r²SCAN gives ε-Fe2N-type CW₂ a lattice constant a of 5.242 Å and a lattice constant c of 4.735 Å. In experiments on it, a = 5.19, c = 4.724 Å (ε-Fe2N type, powder, neutron diffraction). GGA-PBE predicts that orthorhombic AlAsIn₂P₂(100) surface (Imm2) (8.3 Å slab) has a mean distance to the nearest neighbour of 2.449 Å, a distance between the film's outermost nuclei of 6.812 Å and a shortest distance between two atoms of 2.339 Å. PET-OMAD-S+D3(BJ) (machine-learned potential) gives trigonal Ga₂SSe (P3̄m1) a volume of 21.5 Å³/atom. r²SCAN gives trigonal MoN₂Ti(101̄0) surface (P3̄m1) (4.9 Å slab) a work function of 4.30 eV. optB88-vdW predicts that Iᵢ⁰ in monoclinic BiBrI₂Sb₂ (P2₁) (36 atoms per supercell, pure elements as reference) (remark: doubtful: it includes the strain energy of another functional's geometry) has a formation energy of 0.71 eV. vdW-DF-cx gives I_S (site 1 of 3) in trigonal MoS₃SeTa (P3m1) (substituted fraction x = 1/12) a density of states within about 0.4 eV of the Fermi level of 0.243 states/eV per atom. GGA-PBEsol predicts that tetragonal Cu₂LaSi₂(100) surface (I4/mmm) (4.2 Å slab) has a density of states within about 0.2 eV of the Fermi level of 0.413 states/eV per atom. GGA-PBEsol gives monoclinic AsLaO₃(001) surface (P2₁/m) (6.1 Å slab) an electron affinity of 2.00 eV. PBEsol+D3(BJ) gives orthorhombic CsI₃(001) surface (Pnma) (15.7 Å slab) (remark: doubtful: it includes the strain energy of another functional's geometry) a surface energy of 0.18 J/m2. GGA-PBEsol predicts that monoclinic Bi₂Ni₃Sn₂(110) surface (C2/m) (11.6 Å slab) has a work function of 4.34 eV. GGA-PBE gives rhombohedral AgAl₄Co (R3̄m) a lattice constant a of 4.141 Å, a lattice constant c of 20.67 Å, a density of 4.458 g/cm³, a mean distance to the nearest neighbour of 2.438 Å and a shortest distance between two atoms of 2.347 Å. HSE06@PBE gives a slab model of the (112̄0) surface of Al₂GaSb₃ (film thickness ~9 Å, {110}-oriented with respect to the parent cubic axes, Bi in place of the outermost Sb) a calculated band gap of 1.00 eV. GGA-PBEsol gives orthorhombic MgN₂Si (remark: doubtful: it includes the strain energy of another functional's geometry) a formation energy of -1.31 eV/atom. HSE06@PBE gives cubic diamond (C) a calculated band gap of 5.23 eV. When it is measured, the band gap is 5.5 eV (diamond, bulk). GGA-PBEsol gives a slab model of the (0001) surface of Ge₂Ta (around 9 angstroms thick, outermost tantalum swapped out for vanadium) a mean distance to the nearest neighbour of 2.572 Å, a height between the outermost atoms of 6.950 Å and a distance from a replaced site to the nearest atom of the rest of the film of 2.478 Å. HSE06@PBE gives V_Mg⁰ in trigonal GeMgN₂ (P3m1) (-2.25% biaxial strain in the (0001) plane of the ordered structure, 36-atom supercell) a calculated widest gap near the Fermi level of 1.360 eV, a calculated gap between filled and empty levels of 1.360 eV, a net spin moment of the cell of 2 μB and a largest spin moment on one atom of 0.208 μB. In the lab, GeMgN2 (Pna21) shows a band gap of 4.28 eV (film, optical transmittance).